Simulation summary

AlGaEu₂ (space group R3m) by r2SCAN+D3(BJ) (remark: doubtful: it relaxed to a cell whose proportions differ from the given one's by over 8%; without LO-TO splitting) => ω_max(Γ) 334 1/cm
MoBaF₆ (space group R-3m) by WC (remark: without LO-TO splitting) => ω_max(Γ) 615 1/cm
BaRh2Sn (space group R-3m), -1.5% uniaxial strain along [0001] by DFT-PBEsol (remark: without LO-TO splitting) => ω_max(Γ) 215 1/cm
double perovskite NbLa₂LiO₆, -0.5% biaxial strain parallel to (001) by DFT-r2SCAN (remark: without LO-TO splitting) => ω_max(Γ) 720 1/cm
MgLi₂Br₄ (space group Cmmm) by DFT-PBEsol (remark: without LO-TO splitting) => ω_max(Γ) 344 1/cm
PtSnSeS2 (space group C2/m) by rVV10 (remark: without LO-TO splitting) => ω_max(Γ) 346 1/cm
MgRb₂I₃Cl (space group Immm) by DFT-PBEsol (remark: without LO-TO splitting) => ω_max(Γ) 264 1/cm
SnYCsCl₆ (space group P312), -0.75% biaxial strain parallel to (0001) by DFT-PBEsol (remark: without LO-TO splitting) => ω_max(Γ) 253 1/cm
Ti₂Si₃C₅ (space group P3m1) by PET-MAD-S 1.6 (machine-learned potential) (remark: without LO-TO splitting) => ω_max(Γ) 895 1/cm
ZrS₂ (space group R-3m) by HSE06+D3(BJ) (remark: without LO-TO splitting) => ω_max(Γ) 340 1/cm [measured: ZrS2 (1T trigonal (phase I), P-3m1): highest zone-centre phonon 332.7 cm⁻¹ (powder, Raman scattering)]
MoHfSi (space group Fmmm) by PET-OMAD-S (machine-learned potential) (remark: without LO-TO splitting) => ω_max(Γ) 410 1/cm
Rh₇Ru (space group Fm-3m) by PET-OMAD-S (machine-learned potential) (remark: without LO-TO splitting) => ω_max(Γ) 241 1/cm